Computed values

formula, symmetry, case, observed, theory, remark, result
Lu2Si2O7, C2/m, "(110) surface, 10.6 Å film", "bulk Lu2Si2O7 (C2/m): optical gap 7.15 eV (10 K, exciton peak in synchrotron VUV luminescence excitation)", DFT-HSE06, -, calculated band gap 5.8 eV
orthorhombic ordered Hf₀.₇₅Zr₀.₂₅O₂, Pmm2, "In dopant on a Hf site (InHf) (site 2 of 2), 1 in 6", -, MACE-MPA-0 (machine-learned potential), -, substitutional energy 7.6 eV
rutile VO2, P42/mnm, "(001) surface, 5.7 Å film", -, DFT-r2SCAN, doubtful: it includes the strain energy of another functional's geometry, surface energy σ 1.3 J/m²
beta-Ge3N4, P63/m, "(0001) surface, 7.8 Å film", -, PBE+D3, -, E_vac − E_CBM 5.3 eV